Simulation summary

We ran HSE06 on InGaS2 (C2/c) and found that its theoretical band gap is 0.88 eV.
When orthorhombic YInO3 (No. 33) (using the BiInO3 cell parameters) is calculated with AM05, the theoretical band gap is 2.29 eV. Experiment gives unstrained YInO3 (P63cm) a band gap of 3.8 eV (powder, diffuse reflectance edge).
When monoclinic SiTeI (No. 12) is calculated with GW (G₀W₀@r²SCAN), the theoretical band gap is 2.29 eV.
We ran LDA on orthorhombic MgSiAsP (No. 24) and found that its theoretical band gap is 1.16 eV.
We ran sX-LDA on tetragonal Rb2NaNbO4 (No. 121) and found that its theoretical band gap is 4.50 eV.
We ran revM11 on tetragonal MgZnO2 (No. 129) ([100] axis strained uniaxially by +1.5%) and found that its theoretical band gap is 9.87 eV. Measurements on Mg0.5Zn0.5O (alloy) find a band gap of 4.5 eV (film, metastable solid solution).
We ran HSE06 on Cd2SnSiP4 (I-4) (-2.4% biaxial strain in the (110) plane) and found that its theoretical band gap is 1.96 eV.
We ran rSCAN on tetragonal ScGaAlN3 (No. 107) ([001] axis strained uniaxially by -1.6%) and found that its theoretical band gap is 1.20 eV.
We ran r²SCAN+D3(BJ) on trigonal HfSnS4 (No. 164) and found that its theoretical band gap is 1.40 eV.
When tetragonal Mg2Y3Lu (No. 123) is calculated with HSE06, the theoretical band gap is 0.00 eV.
We ran r²SCAN-L on hexagonal ZrN (No. 189) (biaxial ε∥ = +1.2%, (0001) plane) and found that its theoretical band gap is 0.00 eV. When unstrained ZrN (Fm-3m) is measured, the band gap is 0 eV (a metal, no gap).
We ran HSE06 on Zn6TiO8 (Fm-3m) (+0.75% uniaxial strain along [111]) and found that its theoretical band gap is 3.28 eV.
When Mg2LaAg2 (I4/mmm) is calculated with HSE03, the theoretical band gap is 0.00 eV.
We ran HSE06 on wurtsalt ZnZrN2 and found that its theoretical band gap is 3.22 eV.
When orthorhombic PdAg5 (No. 65) (biaxial ε∥ = +0.8%, (100) plane) is calculated with MS-B86bl, the theoretical band gap is 0.00 eV.
When tetragonal MoCu4 (No. 87) (using the MoNi4 cell parameters) is calculated with vdW-DF2, the theoretical band gap is 0.00 eV.